Ge₁₃C [I4̄m2, no. 119], (001) plane strained biaxially by +2%; HISS (remark: doubtful); calculated Eg^dir: 0.381 eV
LaAgCdSb2 [P3m1]; PBEsol; calculated Eg^dir: 0.571 eV
Sc₂Se₃ [C2/c, no. 15]; HSE06; calculated Eg^dir: 1.617 eV [measured: Sc2Se3 (Fddd): band gap = 2.13 eV]
Pb₄ZnSe₂Te₃ [R3m, no. 160], in the Pb₄CdSe₂Te₃ lattice; HISS; calculated Eg^dir: 1.259 eV
AsF4 [P1], at 6 GPa; HSE06+D3(BJ); calculated Eg^dir: 7.124 eV
CuAl₄InO₈ [R3m, no. 160], in the CuAl₄GaO₈ lattice; HSEsol; calculated Eg^dir: 2.491 eV
NaSrAs [F-43m]; PBEsol; calculated Eg^dir: 1.483 eV
SnSi7 [Cmm2]; HSE06; calculated Eg^dir: 0.774 eV
AlInF4 [C2/c]; r²SCAN; calculated Eg^dir: 3.198 eV
CdZn4Se5 [I-4m2], on the lattice of MgZn4Se5; TPSSh; calculated Eg^dir: 1.924 eV [measured: Cd0.2Zn0.8Se (alloy, zincblende, F-43m): band gap = 2.37 eV (film, 300 K, spectroscopic ellipsometry)]
HfZrN₂O [I4mm, no. 107], pressurized to 3 GPa; r2SCAN0; calculated Eg^dir: 4.296 eV
NaIn₂SbTe₂ [I4̄m2, no. 119]; HSE06; calculated Eg^dir: 0.988 eV; directional harmonic mean hole mass ⟨1/mh*⟩⁻¹: 0.323 m0
ScAlN₂ [R3m, no. 160], (0001) plane strained biaxially by +2%; BEEF-vdW; calculated Eg^dir: 3.198 eV
LiTiIrSn [F4̄3m, no. 216]; B3PW91; calculated Eg^dir: 2.607 eV
zinc-blende AlP [F-43m]; LDA; calculated Eg^dir: 3.229 eV [measured: smallest direct gap = 3.63 eV (zincblende, at zone centre, extrapolated to 0 K)]
Cu₃VSe₃Te [R3m, no. 160]; TPSSh; calculated Eg^dir: 1.788 eV
CdZn3S3Se [R3m]; HSE06; calculated Eg^dir: 2.344 eV
GaPO₄ [Cmcm, no. 63], in the GaVO₄ lattice; PBEsol+U; calculated Eg^dir: 2.344 eV [measured: unstrained GaPO4 (P3121): band gap = 7.1 eV]
Rb₃AuC₄N₄ [R3c, no. 161], in the K₃AuC₄N₄ lattice; optB86b-vdW; calculated Eg^dir: 4.311 eV
AgTlGeF6 [P312]; DD-RSH-CAM; calculated Eg^dir: 8.191 eV
Ba₂SeH₂ [P3̄m1, no. 164]; PBE0-1/3; calculated Eg^dir: 4.582 eV
Ga₃Al₂As₄Sb [Imm2, no. 44]; HSE06; calculated Eg^dir: 1.280 eV; directional harmonic mean hole mass ⟨1/mh*⟩⁻¹: 0.179 m0
FrNa₂AsTe₄ [I4̄2m, no. 121]; HSE06; calculated Eg^dir: 1.170 eV
In3PAsSb [Cm]; HSE06; calculated Eg^dir: 0.388 eV
Sr2PtH4 [I4/mmm]; N12-SX; calculated Eg^dir: 1.667 eV; directional harmonic mean hole mass ⟨1/mh*⟩⁻¹: 0.434 m0
InAl4Sb5 [I-4m2], -0.8% biaxial strain in the (001) plane; HSE03; calculated Eg^dir: 1.536 eV
ScAlO₃ [P2₁/m, no. 11]; SCAN; calculated Eg^dir: 5.576 eV
TiW₂O₈ [P3̄m1, no. 164]; HSE06+D3; calculated Eg^dir: 4.091 eV
Mg₂CaBN₃ [P6₃/mmc, no. 194]; HSE06; calculated Eg^dir: 1.872 eV
IBrCl2 [P-1], at 8 GPa; rVV10; calculated Eg^dir: 0.954 eV
In₃GaSe₂S₂ [Cm, no. 8], pressurized to 6 GPa; HSE06+D3(BJ); calculated Eg^dir: 1.543 eV
KTlCu₄Nb₂S₈ [Pm, no. 6]; HSE06; calculated Eg^dir: 2.583 eV